With TPSSh, we obtain for molybdenum incorporated on the technetium sublattice in LiCa₂TcH₆ (space group Fm3̄m) (1 in 4) a theoretical widest gap near the Fermi level of 1.716 eV, a theoretical gap between filled and empty levels of 0.000 eV, a net spin moment of the cell of 1 μB and a largest spin moment on one atom of 0.752 μB.
With r2SCAN meta-GGA, we obtain for MgZrTiO₅ (space group Cm) a theoretical widest gap near the Fermi level of 3.403 eV and a theoretical gap between filled and empty levels of 3.403 eV.
Calculations on mercury incorporated on the zinc sublattice in Ca₅ZnO₆ (space group C2/m) (1 in 4) with DD-PBE0 yield a theoretical widest gap near the Fermi level of 5.004 eV and a theoretical gap between filled and empty levels of 5.004 eV.
With r2SCANh, we obtain for Fr₂AgInCl₆ (space group Fm3̄m) a theoretical widest gap near the Fermi level of 2.452 eV and a theoretical gap between filled and empty levels of 2.452 eV.
With r2SCAN meta-GGA, we obtain for nitrogen incorporated on the selenium sublattice in Cd₆SSe₂Te₃ (space group C222) (1 in 4) a theoretical widest gap near the Fermi level of 0.652 eV and a theoretical gap between filled and empty levels of 0.000 eV.
Calculations on As₂Se₃ (space group C2/m) with HSE06 hybrid DFT yield a theoretical widest gap near the Fermi level of 1.069 eV and a theoretical gap between filled and empty levels of 1.069 eV. In experiments on As2Se3 (amorphous), the optical gap is 1.8 eV (bulk glass).
With HSE06 hybrid DFT, we obtain for FrLiMgTe₂ (space group I4̄m2) a theoretical widest gap near the Fermi level of 3.071 eV and a theoretical gap between filled and empty levels of 3.071 eV.
Calculations on a neutral cesium vacancy in Cs₂TiP₂ (space group Ibam) (30-atom cell) with vdW-DF2 yield a theoretical widest gap near the Fermi level of 0.498 eV and a theoretical gap between filled and empty levels of 0.000 eV.
With HSE06 hybrid DFT, we obtain for scandium incorporated on the lanthanum sublattice in double perovskite La₂ZnTiO₆ (1 in 8) a theoretical widest gap near the Fermi level of 4.723 eV and a theoretical gap between filled and empty levels of 4.723 eV. In the lab, undoped La2ZnTiO6 (P21/c) shows a band gap of 3.9 eV (powder, diffuse reflectance).
With HSE06 hybrid DFT, we obtain for Y₂Sc₃InN₆ (space group Pm) a theoretical widest gap near the Fermi level of 1.461 eV and a theoretical gap between filled and empty levels of 1.461 eV.
Calculations on bromine incorporated on the oxygen sublattice (site 3 of 3) in Ba₂LaRuO₆ (space group P1̄) (1 in 18) with r2SCAN+rVV10 (remark: not the ground state) yield a theoretical widest gap near the Fermi level of 0.824 eV and a theoretical gap between filled and empty levels of 0.077 eV.
With DD-r2SCANH, we obtain for Ge₈SSe₇ (space group Cm) a theoretical widest gap near the Fermi level of 1.413 eV and a theoretical gap between filled and empty levels of 1.413 eV.
Calculations on Cs2ZnP2Se6 (space group P-1) with r2SCAN meta-GGA yield a theoretical widest gap near the Fermi level of 2.307 eV and a theoretical gap between filled and empty levels of 2.307 eV.
With vdW-DF-cx, we obtain for arsenic incorporated on the nitrogen sublattice (site 4 of 4) in Ga₃AlN₄ (space group R3m) (1 in 16) a theoretical widest gap near the Fermi level of 0.746 eV and a theoretical gap between filled and empty levels of 0.746 eV. In experiments on Al0.25Ga0.75N (alloy), the optical gap is 4.2 eV (film, nanostructure, 10 K, approximate absorption edge, waveguide layer in GaN quantum dot heterostructure, photoluminescence excitation).
With HSE06 hybrid DFT, we obtain for a neutral potassium antisite on the indium site in K₂NaInAs₂ (space group C2/c) (24-atom cell) a theoretical widest gap near the Fermi level of 0.780 eV, a theoretical gap between filled and empty levels of 0.000 eV and a largest spin moment on one atom of 0.300 μB.
With CAM-B3LYP, we obtain for a neutral carbon interstitial in RbCrC₂O₆ (space group R3̄) (40-atom cell) a theoretical widest gap near the Fermi level of 6.880 eV, a theoretical gap between filled and empty levels of 6.880 eV, a net spin moment of the cell of 12 μB and a largest spin moment on one atom of 2.874 μB.